Crystal, Space group, Case, measured, Theory, Result
Ba4As2Te, "I-42d, #122", -, -, r2SCAN+rVV10, ρ 5.34 g/cc; energy above the lowest-energy combination of other phases -42 meV/atom; E_coh 4.11 eV per atom
AlIr2O6 (100) surface, "Pbcn, #60", -, -, r2SCAN, γ_surf 1.68 J/m²
Bi3Se4, "R-3m, #166", -, "formation enthalpy = -204.5 kJ/mol (powder, 298 K, EMF of concentration cells)", rev-vdW-DF2, E_form -0.31 eV per atom
AlB2-type MnB2 (11-22) surface, -, -, MnB2 (P6/mmm): work function = 4.14 eV (thermionic emission), r2SCAN, E_vac − E_F 4.82 eV
LuPa3N4, P4/nmm, -, -, r2SCAN, mean atomic volume 14.7 Å³/atom
LiZrTiTaC2S2, R3m, no spin, -, r2SCAN, E_form -1.29 eV per atom
Sr12Be17O29, "F-43m, #216", -, -, r2SCAN, magnetic moment per atom 0.00 μ_B/atom
Co3Sn7, Im-3m, "(100) surface, no spin", -, r2SCAN, γ_surf 0.54 J/m²